DFT results

formula  space group  case  method  remark  result  experiment
trigonal BaCdSnH2  P3m1, trigonal  -  PBE  doubtful: it includes the strain energy of another functional's geometry  heat of formation -0.35 eV atom⁻¹  -
hexagonal FePd  P-6m2, hexagonal  -  PBEsol  -  N(E) within ~0.2 eV of EF 0.887 states/eV per atom; mean Fermi speed 3.440 10⁵ m/s; near-EF spin polarization -68.36 %; VRH shear modulus G 73.95 GPa; Hill-averaged Young's modulus 196.9 GPa; elastic constant C11 299.5 GPa  -
orthorhombic InAlPAs  Pmm2, orthorhombic  -  PBEsol  -  volume per atom 24.0 Å^3/atom  -
tetragonal Pt2ZnAg  P4/mmm, tetragonal  (001) biaxial strain, ε = -1%  PBEsol  -  (001) out-of-plane strain 1.406 %  -
CaF2-type PtGa2  -  -  PBE  -  volume per atom 18.1 Å^3/atom  volume 17.21 Å³/atom (diffraction)
zincblende GaSb  -  -  LDA  -  bulk elastic modulus 56 GPa  bulk modulus 56 GPa (zincblende)
rhombohedral MnFeCo3Ni3  R-3m, rhombohedral  (0001) biaxial strain, ε = -0.8%  PBEsol  -  N(E) within ~0.2 eV of EF 1.217 states/eV per atom; near-EF spin polarization -6.80 %; largest local spin magnetic moment μ_spin 2.676 μB; strain energy per atom 2.177 meV atom⁻¹; average of the two in-plane principal stresses (tension taken as positive) -3.989 GPa  -
tetragonal PbGe4  I-4m2, tetragonal  -  PBEsol  -  heat of formation 0.16 eV atom⁻¹  -
cubic Pb2HfTiO6  Fm-3m, cubic  -  SCAN  -  volume per atom 12.9 Å^3/atom  -
trigonal In4Al2N3As3  P3m1, trigonal  -  SevenNet-l3i5 (machine-learned potential)  -  heat of formation -0.02 eV atom⁻¹  -
monoclinic Mg5CuO6  Cm, monoclinic  -  PBEsol  -  calculated density 3.525 g/cc; average nearest-neighbor distance 2.014 Å; cell parameter a 10.23 Å; cell length b 3.551 Å; c lattice constant 7.293 Å; lattice angle β of the conventional cell 91.56 °  -
monoclinic RuCoNi2Si8  Cm, monoclinic  ε_[100] = +1%, uniaxial  PBEsol  -  maximum first-shell Co–neighbour separation r_max 2.337 Å; average transverse strain -0.278 %  -
monoclinic In4PAsSb2  Cm, monoclinic  -  MACE-MPA-0 (machine-learned potential)  -  heat of formation -0.14 eV atom⁻¹  -
tetragonal Pt2Si  -  -  PBE  -  in-plane ρ0 × λ (⊥ c) 17.58 10⁻¹⁶ Ω m²; bulk resistivity × MFP, c direction 6.525 10⁻¹⁶ Ω m²  -
orthorhombic YScAl2O6  Imm2, orthorhombic  -  LDA  doubtful: it includes the strain energy of another functional's geometry  heat of formation -3.64 eV atom⁻¹  -
tetragonal Hg3SSe2  I-4m2, tetragonal  -  PBEsol  -  VRH shear modulus G 14.58 GPa; Hill-averaged Young's modulus 40.13 GPa; elastic constant C11 80.04 GPa; elastic constant C12 33.87 GPa; elastic constant C13 48.79 GPa; elastic constant C33 63.82 GPa  -
trigonal Sn3S2Se4  P-3m1, trigonal  -  HSE06  -  theoretical lowest direct bandgap 1.580 eV  -
LiLaV2O7  I-4m2  -  r²SCAN  -  cell parameter a 3.670 Å; c lattice constant 19.16 Å; calculated density 4.630 g/cc; average nearest-neighbor distance 1.906 Å; shortest La–neighbor distance in the first coordination shell 2.595 Å; maximum first-shell La–neighbour separation r_max 2.673 Å  -
beta-NiAs2  -  (001) in-plane biaxial strain of +1.6%, no out-of-plane cell relaxation  WC  -  theoretical VBM–CBM gap 0.00 eV  unstrained NiAs2 (β, rammelsbergite, marcasite type, Pnnm): band gap 0.05 eV (ceramic, thermal gap, approximate, from data at 400-500 K, resistivity vs temperature)
rhombohedral TiSiC2  R3m, rhombohedral  +1.6% strain along [0001], no Poisson relaxation  PBEsol  without LO-TO splitting  highest optical phonon frequency at Γ 729 cm^-1  -
rhombohedral ordered SnS0.5Se0.5  R-3m, rhombohedral  -  HSE06@PBE  doubtful: the step to a band edge, which was taken from another method's bands, may not hold here  theoretical lowest direct bandgap 0.312 eV  -
rhombohedral ZnGeN2  R3m, rhombohedral  ε_[0001] = +2%, uniaxial  MACE-MPA-0+D3(BJ) (machine-learned potential)  -  strain energy per atom 4.116 meV atom⁻¹; σ (uniaxial, tension positive) 5.630 GPa  -
orthorhombic ZnSn3O4  Pmm2, orthorhombic  pressurized to 4.5 GPa  PBE+D3(BJ)  -  volume per atom 15.4 Å^3/atom  -
tetragonal TiInP2  P4/mmm, tetragonal  -  SevenNet-l3i5 (machine-learned potential)  -  heat of formation -0.42 eV atom⁻¹  -